Simulation summary

formula; space group; case; method; remark; result; lab value
trigonal Te; P3221; +1.6% uniaxial strain along [11-20]; PET-OMat-S (machine-learned potential); doubtful: it relaxed to a cell whose proportions differ from the given one's by over 8%; cell volume per atom 35.4 Å3/atom; unstrained Te (P3121): volume 33.94 Å³/atom (diffraction)
wurtzite aluminium nitride; -; -; GW (G0W0@PBE); -; theoretical band gap 5.60 eV; band gap 6.2 eV (2H, direct)
Ag2S; Cmcm; -; MACE-MPA-0 (machine-learned potential); doubtful: it relaxed to a cell whose proportions differ from the given one's by over 8%; cell volume per atom 23.0 Å3/atom; Ag2S (P21/c): volume 18.90 Å³/atom (diffraction)
F2HfTe; P4/mmm; (001) biaxial strain, ε = +2%; WC; without LO-TO splitting; highest phonon wavenumber at q = 0 (without LO–TO splitting) 356 cm⁻¹; -
ζ′-Au5Sn; -; -; TPSS; -; theoretical band gap 0.00 eV; band gap 0 eV (a metal, no gap)
WMo3O12; Pm; +1.5% uniaxial strain along [100]; PBE+rVV10L; -; theoretical lowest direct bandgap 2.543 eV; -
Sb; Im-3m; -; DFT (r2SCAN); -; "shear sound speed (polycrystalline) 1.778 km/s; Debye temperature (elastic) 198.3 K"; "Sb (rhombohedral, R-3m): Debye temperature 211 K (0 K); Sb (α-As type, R-3m): transverse speed of sound 1800 m/s"
Mo2S3Se; -; nanosheet, ε_biax = +0.8% in plane; HSE03; doubtful; valence band maximum below the vacuum level 5.88 eV; -
Re3S4Se2; -; nanosheet; DFT (PBEsol); -; work function φ 4.26 eV; -
PbTi2SnO6; P4mm; -; LAK; -; formation energy per atom -2.62 eV atom⁻¹; -
RbNiF3 (rubidium nickel trifluoride); Pm-3m; -; LAK; -; me* 2.41 mₑ; -
cubic tantalum mononitride; -; -; DFT (PBE); -; Fermi velocity averaged over the Fermi surface 9.994 10⁵ m/s; -
Cu2ZnSnSe4; I-42m; +1.5% biaxial strain in the (100) plane; HSEsol; doubtful: it includes the strain energy of another functional's geometry; energy relative to the unstrained structure 8.134 meV/atom; -
InO4ScZn; R3m; (0001) biaxial strain, ε = +1%; SevenNet-l3i5 (machine-learned potential); -; "energy relative to the unstrained structure 2.253 meV/atom; avg. in-plane stress (+ = tension) 2.708 GPa"; -
PtPdTe2Se2; Pm; -1.2% uniaxial strain along [010]; DFT (PBEsol); -; "lattice constant a 4.931 Å; lattice parameter b 3.862 Å; unit-cell parameter c 6.795 Å; crystal density 9.172 g/cc; mean NN distance 2.586 Å; shortest center-to-vertex distance in the Pd coordination polyhedron 2.562 Å"; -
rhombohedral barium titanium oxide; -; -; GW (G0W0@PBE); -; theoretical lowest direct bandgap 4.059 eV; BaTiO3 (tetragonal, P4mm): smallest direct gap 3.05 eV (single crystal, 298 K, from k^2 extrapolation, optical absorption edge)
YSc2InN4; P4mm; at 5 GPa; DFT (PBE); -; "lattice constant a 3.274 Å; unit-cell parameter c 9.288 Å; crystal density 5.833 g/cc; mean NN distance 2.228 Å; shortest center-to-vertex distance in the Y coordination polyhedron 2.320 Å; maximum first-shell bond length around yttrium 2.419 Å"; -
ReO3-type tungstic oxide; -; (001) biaxial strain, ε = +1%; PBE0@PBE; -; theoretical band gap 2.72 eV; WO3 (P21/c): band gap 2.7 eV (n-type)
Bi2O6PbSn; R32; at 7.5 gigapascals; DFT (PBEsol); -; cell volume per atom 15.2 Å3/atom; -
O8TiV2Zr; C222; -; DFT (PBEsol); -; "lattice constant a 5.355 Å; lattice parameter b 9.748 Å; unit-cell parameter c 5.364 Å; crystal density 4.375 g/cc; mean NN distance 1.918 Å; shortest center-to-vertex distance in the V coordination polyhedron 1.910 Å"; -
BiSSbTe2; -; nanosheet, ε_biax = +1% in plane; hybrid DFT (HSE06); -; CBM depth below vacuum 4.51 eV; -
BaCuF4; Cmc21; uniaxial strain ∥ [100]: -2%; DFT (PBEsol); -; cell volume per atom 14.1 Å3/atom; unstrained BaCuF4 (Cmc21): volume 14.46 Å³/atom (diffraction)
Bi2FeAlO6; R-3; -1% biaxial strain in the (0001) plane; DFT (PBE); -; "maximum local spin moment 3.979 Bohr magnetons; energy relative to the unstrained structure 2.706 meV/atom; avg. in-plane stress (+ = tension) -3.349 GPa"; -
As2In5Sb3; R3m; -; PET-OMAD-S (machine-learned potential); -; compression modulus 46 GPa; -